Calculated properties

## Mg2ZnSTe2 (space group P3m1), (11-20) surface, 4.3 Å film
PBE+D3(BJ) results
remark: doubtful: it includes the strain energy of another functional's geometry
specific surface energy: 0.36 J m⁻²

## half-Heusler ZrCoBi, neutral bismuth on the cobalt site, pure-element reservoirs, 24-atom supercell
r²SCAN results
formation energy: 7.28 eV

## In16Se11S (space group Pm, no. 6)
LDA results
mass density: 6.276 g/cm3
mean nearest-neighbour distance: 2.680 Å
cell parameter a: 12.10 Å
b: 4.074 Å
c lattice constant: 14.70 Å
conventional-cell β: 90.10 deg

## MnCdV2O7 (space group C2, no. 5)
CHGNet 0.3.0 (machine-learned potential) results
remark: not the ground state
G_VRH: 18.00 GPa
aggregate Young's modulus Y (VRH): 49.91 GPa
energy relative to the composition-weighted average of Mn2V2O7 and Cd2V2O7 in their C2/m forms: -2.643 meV atom⁻¹
Poisson's ratio ν_H in the Hill approximation: 0.386
longitudinal wave speed c_L in a polycrystal: 4.874 km s⁻¹
transverse elastic wave velocity in the polycrystal: 2.099 km s⁻¹

## boron nitride (space group Fmm2, no. 42), sheet, N = 2 layers
HSE06 results
calculated lowest direct bandgap: 5.753 eV
observed: BN (hexagonal (h-BN), P63/mmc): smallest direct gap 6.4 eV (film, 300 K, photocurrent spectroscopy)

## 3R-molybdenum diselenide, sheet, N = 3 layers
PBE results
remark: doubtful
ionization potential (IP): 4.84 eV

## Bi2Te2Se (space group R-3m, no. 166), sheet, N = 2 layers
PBE+D3(BJ) results
cleaving energy: 0.44 J m⁻²

## La2I3Br3 (space group P3, no. 143), neutral oxygen interstitial, 24 atoms/cell
PBEsol results
maximum host-atom displacement: 0.825 Å